Compound & Space group & System & Functional & Remark & Result & measured \\
\hline
Al2BP3 & I-4m2, No. 119 & +0.5% uniaxial strain along [100] & optB86b-vdW & - & calculated band gap 0.8 eV & - \\
InScN2 & R3m, No. 160 & - & MACE-MPA-0+D3(BJ) (machine-learned potential) & - & bulk modulus 128 GPa & - \\
Fe2LaP2 & I4/mmm, No. 139 & - & DFT (PBEsol) & - & energy of formation -1.1 eV per atom & - \\
α′-InAg3 & Pm-3m, No. 221 & at 7.5 GPa & r2SCAN+D3(BJ) & doubtful & density of states within about 0.2 eV of the Fermi level 0.263 states/eV per atom & - \\
rocksalt strontium sulphide & Fm-3m, No. 225 & +3.6% uniaxial strain along [111] & HSE06@PBE & - & calculated band gap 3.4 eV & unstrained SrS (Fm-3m): band gap = 4.1 eV (298 K) \\
alpha-copper gallium oxide & - & +2.4% uniaxial strain along [0001] & PET-OMat-S+D3(BJ) (machine-learned potential) & - & energy relative to the unstrained cell 8.024 meV/atom; uniaxial stress, positive in tension 9.553 GPa & - \\
rock-salt CaTe & Fm-3m & - & DFT (PBE) & - & hole mass (harmonic mean over directions) 0.314 m_e & - \\
HgMgS2 & P-4m2, No. 115 & -1% biaxial strain in the (001) plane & HSE06@PBE & - & calculated smallest direct gap 2.127 eV & - \\
zincblende zinc sulphide & - & +3% biaxial strain in the (001) plane & PET-OMat-S (machine-learned potential) & - & energy relative to the unstrained cell 9.703 meV/atom; mean in-plane stress, positive in tension 2.475 GPa & - \\
GaAlN2 & P3m1 & +2% biaxial strain in the (11-20) plane & DFT (PBEsol) & - & mean electron mass 0.22 electron masses & - \\
rock-salt BaTe & Fm-3m & -1% biaxial strain in the (001) plane & DFT (PBEsol) & - & Poisson's ratio (Hill average) 0.273; longitudinal speed of sound in a polycrystal 3.341 km/s; transverse speed of sound in a polycrystal 1.867 km/s; elastic Debye temperature 179.2 K & - \\
zincblende aluminium phosphide & F-43m, No. 216 & - & DFT (PBE) & - & hole mass (harmonic mean over directions) 0.353 m_e & - \\
MoTiC & R3m, No. 160 & - & DFT (PBEsol) & - & density of states within about 0.2 eV of the Fermi level 0.748 states/eV per atom; mean Fermi velocity 2.607 10⁵ m/s & - \\
NiCuSn & I4mm & - & LAK & - & density of states within about 0.2 eV of the Fermi level 0.367 states/eV per atom; mean Fermi velocity 7.496 10⁵ m/s; Drude plasma energy (mean over directions) 6.510 eV; Drude plasma energy (in the basal plane) 6.531 eV; Drude plasma energy (along c) 6.467 eV; resistivity times mean free path, ρλ (mean over directions) 9.333 10⁻¹⁶ Ω m² & - \\
CoTe & P63/mmc & - & DFT (PBE) & doubtful & density of states within about 0.2 eV of the Fermi level 0.955 states/eV per atom & - \\
AlCuTi2 & P3m1, No. 156 & - & PET-MAD-S 1.6 (machine-learned potential) & without LO-TO splitting & top optical phonon 301 cm⁻¹ & - \\
hafnium nickel tin half-Heusler & - & - & PET-OMAD-S (machine-learned potential) & - & volume 18 Å³ per atom & volume = 18.76 Å³/atom (diffraction) \\
Zn2CdS3 & P3m1, No. 156 & - & r2SCAN+D3(BJ) & - & mean electron mass 0.18 electron masses & - \\
BaAlGeH & P3m1 & +1% biaxial strain in the (0001) plane & HSE06@PBE & - & calculated smallest direct gap 1.655 eV & - \\
BaMg2Sb2 & P-3m1 & at 1.5 GPa & GW (G0W0 from PBE) & - & calculated band gap 1.3 eV & - \\
Al2InN2Sb & I-4m2, No. 119 & - & PET-OMAD-S (machine-learned potential) & without LO-TO splitting & top optical phonon 583 cm⁻¹ & - \\
fluorite-type strontium fluoride & - & at 20 GPa & DFT (PBEsol) & without LO-TO splitting & top optical phonon 378 cm⁻¹ & SrF2 (fluorite, Fm-3m) at ambient pressure: highest zone-centre phonon = 383 cm⁻¹ (300 K) \\
TaVC2 & P-3m1 & on the lattice of MoVC2 & revPBE & - & density of states within about 0.2 eV of the Fermi level 0.701 states/eV per atom; mean Fermi velocity 3.316 10⁵ m/s & - \\
Mo2Ta & P-3m1, No. 164 & on the lattice of WMo2 & DFT (PBEsol) & - & calculated band gap 0.0 eV & - \\